DFT results

DFT-PBEsol run on silver titanium fluoride (Ag5Ti2F13) [C2/m], +0.5% isotropic strain within the (001) plane finished: energy relative to the unstrained cell = 0.149 meV/atom, mean in-plane stress, positive in tension = 0.379 GPa
GW (G₀W₀@PBE) run on hexagonal La2O2S [P-3m1], strained +6.75% in shear between [11-20] and [1-100] finished: calculated smallest direct gap = 4.892 eV
DFT-PBE run on WNbSSe3 [P3m1], under biaxial strain of +3% in the (0001) plane, other dimensions fixed finished: density of states within about 0.2 eV of the Fermi level = 0.507 states/eV per atom
DFT-PBEsol run on titanium platinum silicide (Ti3PtSi4) [Pm] finished: lattice constant a = 4.927 Å, lattice constant b = 3.717 Å, lattice constant c = 6.349 Å, density = 6.443 g/cm³, mean distance to the nearest neighbour = 2.466 Å, β of the conventional cell = 91.43 °
DFT-PBEsol run on RuPt intermetallic [R-3m], under biaxial strain of +1% in the (0001) plane, other dimensions fixed (remark: without LO-TO splitting) finished: highest zone-center phonon frequency = 210 cm⁻¹
r²SCAN+D3(BJ)-ATM run on Mg2CdZn2Se5 [Imm2] finished: volume = 25.0 Å³ per atom
DFT-PBEsol run on MnCo3PbGa3 intermetallic [R3] finished: volume = 13.9 Å³ per atom
PBE+D3 run on cadmium chloride (CdCl2) [R-3m], under biaxial strain of +3% in the (0001) plane, other dimensions fixed finished: mean electron effective mass = 0.39 electron masses
PBEsol+D3 run on MgZn2O3 [Imm2] finished: energy relative to the Cm order with 39% unlike pairs = -2.314 meV/atom
SCAN run on CaK2C2O6 [R-3m], -0.5% isotropic strain within the (0001) plane finished: energy relative to the unstrained cell = 0.355 meV/atom, mean in-plane stress, positive in tension = -0.711 GPa
rigid-ion Morse (force field) run on Mg2GeSiO6 [R3], +1% biaxial strain in the (0001) plane, other dimensions held finished: energy relative to the unstrained cell = 3.139 meV/atom, mean in-plane stress, positive in tension = 5.119 GPa
DFT-PBEsol run on NbTaLiNaO6 [C2], -1% isotropic strain within the (100) plane finished: calculated smallest direct gap = 3.920 eV
DFT (LDA) run on titanium tin telluride (TiSnTe4) [P3m1] finished: density of states within about 0.2 eV of the Fermi level = 0.615 states/eV per atom
hybrid DFT (HSE06) run on PdS2 [Pbca], on the lattice of PdSe2 finished: calculated band gap = 0.00 eV [experiment: unstrained PdS2 (Pbca): band gap = 0.7 eV]
SevenNet-l3i5 (machine-learned potential) run on TaWMo2 intermetallic [P2/m], +1% isotropic strain within the (001) plane finished: energy relative to the unstrained cell = 3.220 meV/atom, mean in-plane stress, positive in tension = 3.090 GPa
DFT-PBEsol run on Zn4S2SeTe [Pmm2], -1% biaxial strain in the (010) plane (remark: doubtful) finished: static dielectric constant = 10.3